Calculated properties

Calculations on HfZrTi2N4 [Cmme] with DFT (r2SCAN) yield a cell volume per atom of 10.8 Å³ per atom. Calculations on PtNi3GeSi3 [Pm] with DFT (PBE) yield a cell volume per atom of 13.5 Å³ per atom. Calculations on CoMnB2 [#11] with DFT (PBEsol) (remark: not the ground state) yield a cell volume per atom of 7.8 Å³ per atom. Calculations on Cu3Au-type Ni3Mn with DFT (PBE) yield a cell volume per atom of 11.3 Å³ per atom. As measured, Ni3Mn (Pm-3m) has a volume of 11.60 Å³/atom (diffraction). With SevenNet-0 (machine-learned potential), we obtain for In2Sc2LuYN6 [#5] (under 2 GPa) a cell volume per atom of 12.8 Å³ per atom. Calculations on TiMg2GeO6 [#146] (+0.5% axial strain in the [0001] direction) with DFT-LDA yield a cell volume per atom of 9.7 Å³ per atom. With DFT (PBEsol), we obtain for KSbO2 [#15] a cell volume per atom of 18.6 Å³ per atom. With DFT (PBE), we obtain for Zn2Mg2S3Se [#1] (Cm site ordering, fraction of unlike pairs = 58%) (remark: doubtful: it relaxed to a cell whose proportions differ from the given one's by over 8%) a cell volume per atom of 22.4 Å³ per atom. With MACE-MPA-0+D3(BJ) (machine-learned potential), we obtain for Hf3N4 (trihafnium tetranitride) [#220] a cell volume per atom of 14.7 Å³ per atom. Calculations on Sn2GeSi [#160] (biaxial ε_∥ = +2.4%, (0001) plane) with GFN1-xTB (tight binding) yield a cell volume per atom of 28.5 Å³ per atom. With DFT-LDA, we obtain for NbAlPb2O6 [#38] a cell volume per atom of 11.9 Å³ per atom. Calculations on AlGaIn2Sb4 [#25] (+3% axial strain in the [010] direction) with PET-MAD-S 1.6 (machine-learned potential) yield a cell volume per atom of 32.5 Å³ per atom.